r2SCAN+D3(BJ)-ATM predicts that C₇H₄I₂Se (P2₁/m) (remark: doubtful) has a harmonic average of the effective mass of holes over crystal directions of 1.502 mₑ.

PBEsol predicts that Pd₅AuSn₃ (P6₃/mcm) (remark: without LO-TO splitting) has a highest phonon wavenumber at q = 0 (without LO–TO splitting) of 219 cm^-1.

PBEsol predicts that LaPtAl (C2/m) (at the lattice parameters of LaNiAl) has a mean density of states in a window of roughly ±0.2 eV centred on E_F of 0.511 states/eV per atom, a modulus of rigidity (Hill average) of 30.51 GPa, a modulus of elasticity (Hill average) of 84.30 GPa, a Poisson's ratio from the Hill-averaged bulk and shear moduli of 0.381, an aggregate compressional wave velocity V_P of 4.007 km s⁻¹ and an aggregate shear-wave velocity V_S of 1.754 km s⁻¹.

HSE06 gives HfPt2Se3Te3 (Cm) a theoretical bandgap of 0.51 eV.

PET-OMat-S (machine-learned potential) gives TiCoPtZn (F4̄3m) (remark: not the ground state; without LO-TO splitting) a highest phonon wavenumber at q = 0 (without LO–TO splitting) of 228 cm^-1.

r2SCAN gives Mn₂BiSb₃ (Fmm2) a ρ of 8.341 g cm⁻³, an average nearest-neighbor distance ⟨d_NN⟩ of 2.931 Å, a unit cell dimension a of 5.750 Å, a b-axis lattice constant of 9.847 Å, a lattice constant c of 9.622 Å and a mean bond length between the Mn site and its 10 nearest neighbours of 2.950 Å.

PET-OMAD-S (machine-learned potential) predicts that ordered Mg₀.₂₅Zn₀.₇₅Se (Cc) has a volume of 23.3 Å3/atom.

HSE06 predicts that delafossite ScCuO₂ (R3̄m) (+4.5% (0001) biaxial strain) has a unit cell dimension a of 3.374 Å, a lattice constant c of 16.72 Å, a ρ of 4.245 g cm⁻³, an average nearest-neighbor distance ⟨d_NN⟩ of 1.915 Å, a minimum first-shell distance around Sc of 2.170 Å and a maximum distance from Sc to its first-shell neighbors of 2.170 Å. Experiment gives unstrained ScCuO2 (3-layer polytype, R-3m) a = 3.223, c = 17.071 Å (powder X-ray diffraction).

r2SCAN+rVV10 gives SnMo₃S₇Te (P3m1) a theoretical bandgap of 0.00 eV.

PBEsol gives Mg₆MnAs₂ (P6̄2m) (uniaxial strain ε = +1.5% along [0001]) a mean density of states in a window of roughly ±0.2 eV centred on E_F of 0.595 states/eV per atom, a spin polarization near the Fermi level of -49.44 %, a largest single-site spin moment (m_max) of 3.410 Bohr magnetons, a MAE per atom (> 0 for easy axis) of -0.004 meV/atom, a magneto-crystalline anisotropy energy (MAE) per volume (positive values favour an easy axis) of -0.030 MJ/m³ and an element-resolved orbital moment for the most magnetic element of 0.032 Bohr magnetons.

LDA predicts that Al₂Ga₂N₃As (P3m1) (uniaxial strain ε = -1.2% along [0001]) has a mean density of states in a window of roughly ±0.2 eV centred on E_F of 0.098 states/eV per atom.

HSE06 gives Mo₃Co₃Ru₂ (Pmm2) a theoretical bandgap of 0.00 eV.